DFT results

| formula | symmetry | theory | result | measured |
|---|---|---|---|---|
| pseudowollastonite (CaSiO3) | C2/c, No. 15 | DFT (r2SCAN) | mean atomic volume 13 Å³ per atom | volume = 13.28 Å³/atom (diffraction) |
| Cs2NaInF6:Cr³⁺ under a pressure of 6 GPa | - | embedded-cluster CASCI(3,5) on r2SCAN orbitals | ²E energy 1.954 eV; position of the ⁴T_2g absorption band 1.778 eV; ΔE_Stokes of ⁴T_2 0.349 eV; emission photon energy 1.429 eV | - |
| CuH | P63mc | DFT (r2SCAN) | mean atomic volume 8 Å³ per atom | volume = 8.36 Å³/atom (diffraction) |
| HgSrO2 | R-3m, No. 166 | DFT (r2SCAN) | mean atomic volume 20 Å³ per atom | HgSrO2 (P3221): volume = 20.14 Å³/atom (diffraction) |